Simulation summary

With DFT-r2SCAN, we obtain for V$_2$NiPd intermetallic [P4/mmm, No. 123] a N_3d(E$_F$) of V in states/(eV·V atom) of 1.12, a N_3d(E$_F$) of Ni in states/(eV·Ni atom) of 0.87 and a N_4d(E$_F$) of Pd in states/(eV·Pd atom) of 0.34.

With DFT-r2SCAN, we obtain for MnAuAl2 [P4/mmm] (remark: metallic, and in good metals electrons carry most of the heat) a B/G ratio of 1.97, a longitudinal wave speed c$_L$ of 4.87 km/s, a transverse elastic wave velocity v$_t$ of 2.68 km/s, a Debye sound velocity v$_D$ of 2.98 km/s, a Debye temperature θ$_D$ of 361 K and a lower limit of lattice thermal conductivity of 0.94 W m-1 K-1.

With DFT-r2SCAN, we obtain for strontium indium sulfide [Cmcm, No. 63] a Bader partial charge averaged over Sr sites of 1.55 e, a Bader partial charge averaged over In sites of 1.44 e and a Bader partial charge averaged over S sites of -1.11 e.

With DFT-r2SCAN, we obtain for sodium niobate [Pmn2$_1$, No. 31] a volume of 11.8 Å^3/atom. In the lab, NaNbO3 (Pbcm) shows a volume of 11.92 Å³/atom (diffraction).